Simulation summary

tin selenide SnSe (Fm-3m, cubic), lattice fixed to that of CdSe | PET-OMat-S (machine-learned potential) | Voigt–Reuss–Hill shear modulus: 24.81 GPa | E_VRH: 68.85 GPa | second-order elastic constant C11: 243.3 GPa | second-order elastic constant C12: 31.15 GPa | second-order elastic constant C44: 3.22 GPa | Hill-averaged Poisson ratio: 0.387; vs measured: unstrained SnSe (α, Pnma): shear modulus = 16 GPa, Young's modulus = 39 GPa, Poisson's ratio = 0.22
NiBNP (P-6m2) | DFT-LDA (remark: doubtful) | ⟨vF⟩: 2.885 10⁵ m/s
L12 PdCu3 (Pm-3m, cubic) | DFT (PBEsol) | mean atomic volume: 12 A^3/atom; vs measured: volume = 12.56 Å³/atom (diffraction)
Ge3CoAs3 (P21, monoclinic) | DFT (PBE) | unit-cell edge length a: 6.361 angstrom | lattice parameter b: 6.114 angstrom | cell length c: 13.71 angstrom | β (conventional cell): 90.10 °
CsPbClBr2 (P4/mmm, tetragonal) | LAK | calculated Eg^dir: 2.482 eV; vs measured: CsPbClBr2 (alloy, Pnma): band gap = 2.59 eV
TiAsCl (P3m1) | PBE+D3(BJ) | second-order elastic constant C13: 10.30 GPa | second-order elastic constant C33: 46.72 GPa | second-order elastic constant C44: 13.41 GPa
LiDyPCl (R3m, rhombohedral) | WC | N(E) within ~0.2 eV of EF: 3.688 states/eV per atom | ⟨vF⟩: 0.135 10⁵ m/s | electron spin polarization in an energy window around EF: -99.97 % | highest spin moment of any atom: 4.810 μB
yttrium indium aluminum nitride YIn2Al2N5 (Cm, monoclinic), -2% [010] uniaxial strain | DFT (PBE) | average electron effective mass: 0.22 m₀
ScInAlN3 (P3m1) | MACE-MPA-0 (machine-learned potential) | mean atomic volume: 11 A^3/atom
HfZrS4 (Pmmn) | SevenNet-l3i5+D3(BJ) (machine-learned potential) | formation energy from the elements: -1.5 eV per atom
Si5C4Ge (I-4m2), +0.5% uniaxial strain along [001] | MACE-MPA-0 (machine-learned potential) | mean atomic volume: 12 A^3/atom
A7 Sb, +2% axial strain along [11-20] at fixed cross-section | DFT (PBEsol) | lowest optical phonon frequency at Γ (imaginary shown as negative): 82.86 cm⁻¹
WMoN2 (P63/mmc) | DFT-LDA | formation energy from the elements: -0.9 eV per atom
RbOH (Cmcm, orthorhombic), (001)-plane biaxial strain: -1% | PBE0@PBE | calculated Eg: 5.4 eV
In2PAs (P-4m2, tetragonal), +0.75% [001] uniaxial strain | B3LYP | calculated Eg: 1.1 eV
cesium silver oxide CsAgO (I4/mmm, tetragonal) | PBE+D3(BJ) | mean atomic volume: 27 A^3/atom; vs measured: volume = 26.96 Å³/atom (diffraction)